{"formula": "Sr2BiSbO2S3", "sg": "No. 2", "case": "60% unlike-species pairs, P-1 ordering", "xc": "hybrid DFT (HSE06)", "formation energy [eV per atom]": -1.59}
{"formula": "K2LiGaF6", "sg": "No. 225", "case": "at 2.5 GPa", "xc": "hybrid DFT (HSE06)", "lattice constant a [Å]": 7.890, "density [g/cm³]": 3.635, "mean distance to the nearest neighbour [Å]": 2.092, "shortest distance from Li to its first shell of neighbours [Å]": 2.046, "longest distance from Li to its first shell of neighbours [Å]": 2.046, "change in volume [%]": -4.278, "experiment": "K2LiGaF6 (Fm-3m) at ambient pressure: a = 7.97 Å (powder X-ray diffraction)"}
{"formula": "Rh5Co", "sg": "No. 164", "xc": "DFT (PBEsol)", "lowest optical phonon at the zone centre (negative if imaginary) [cm⁻¹]": 75.70}
{"formula": "Ba2SnTe3", "sg": "C2/c", "case": "+0.75% biaxial strain in the (001) plane", "xc": "DFT (r2SCAN)", "remark": "doubtful", "mean electron effective mass [electron masses]": 0.32}